DFT results

Ag$_{2}$Au (I4/mmm), +3% biaxial strain in the (001) plane by DFT-HSE06 -> volume 17.9 Å³/atom
AgPtY$_{2}$ (Fm-3m) by WC (remark: without LO-TO splitting) -> top optical phonon 169 cm-1
Ba$_{3}$Cu$_{2}$O$_{5}$ (Immm) by r2SCAN+rVV10 -> energy of formation -2.08 eV/atom
Hf$_{3}$N$_{4}$Ta (P4/mmm), on the lattice of Hf3ZrN4 by rev-vdW-DF2 -> density of states within about 0.2 eV of the Fermi level 0.316 states/eV per atom
Hf2Ge (I4/mcm) by optB88-vdW -> density of states within about 0.2 eV of the Fermi level 0.388 states/eV per atom
In3Ga3SSe5 (Cm), +1% biaxial strain in the (001) plane by SevenNet-0+D3(BJ) (machine-learned potential) (remark: without LO-TO splitting) -> top optical phonon 284 cm-1
Ba$_{2}$RuS$_{6}$Sr (I4/m) by SevenNet-l3i5 (machine-learned potential) (remark: without LO-TO splitting) -> top optical phonon 343 cm-1
CoNi$_{3}$ (R-3m), +1.6% biaxial strain in the (0001) plane by DFT-HSE06 -> density of states within about 0.2 eV of the Fermi level 0.406 states/eV per atom, spin polarisation near the Fermi level -44.37 %, largest spin moment on one atom 2.015 μB, energy relative to the unstrained cell 17.17 meV/atom, mean in-plane stress, positive in tension -3.397 GPa; vs experiment: unstrained CoNi3 (alloy, Fm-3m): ordered moment = 1.9 μB (for Co, neutron diffuse scattering)
rock-salt GaN (Fm-3m), +2% uniaxial strain along [001] by DFT-PBEsol -> energy relative to the unstrained cell 2.514 meV/atom, uniaxial stress, positive in tension 4.578 GPa
Al$_{2}$As$_{3}$In$_{3}$Sb$_{2}$ (R3m), -1% uniaxial strain along [1-100] by DFT-PBEsol (remark: without LO-TO splitting) -> top optical phonon 354 cm-1
La$_{6}$N$_{2}$O$_{2}$S$_{3}$Se (Cm) by DFT-r2SCAN -> highest zone-centre vibration of the computed cell 529.7 cm⁻¹, energy of mixing from La3NOS2 and La3NOSe2 in the C2/m structure 8.766 meV/atom
CdO$_{8}$Sn$_{3}$Zn (Cm) by WC (remark: doubtful: the cell and its end members may not have kept one structure) -> energy of mixing from Cd2Sn3O8 and Zn2Sn3O8 in the C2/m structure 7.109 meV/atom
AlIn$_{4}$N$_{5}$ (Imm2), +2.4% uniaxial strain along [010] by DFT-r2SCAN -> energy relative to the unstrained cell 4.494 meV/atom, uniaxial stress, positive in tension 4.124 GPa
auricupride (AuCu$_{3}$) by DFT-HSE06 (remark: without LO-TO splitting) -> top optical phonon 204 cm-1
indium orthovanadate-III, -1.5% biaxial strain in the (100) plane by PBEsol+DMFT -> largest lasting moment of a d shell in the paramagnet 0.000 μB, largest instantaneous moment of a d shell 1.478 μB
Cu2GaPSe4 (I-42m) by DFT (LDA) (remark: without LO-TO splitting) -> top optical phonon 245 cm-1